Computed values

Cd2Zn5Se7 (space group R3m) / Stillinger-Weber (force field) / volume 24 Å³/atom
Sr3CuAg2As3 (space group R32), -2% biaxial strain in the (10-10) plane / r2SCAN+rVV10 / volume 23 Å³/atom
Sc3As2S (space group P-3m1), +1.2% biaxial strain in the (0001) plane / PET-OMAD-S (machine-learned potential) / volume 19 Å³/atom
CoAs2 (space group P21/c), -1% uniaxial strain along [010] / r2SCAN / volume 15 Å³/atom; vs experiment: unstrained CoAs2 (P21/c): volume 15.42 Å³/atom (diffraction)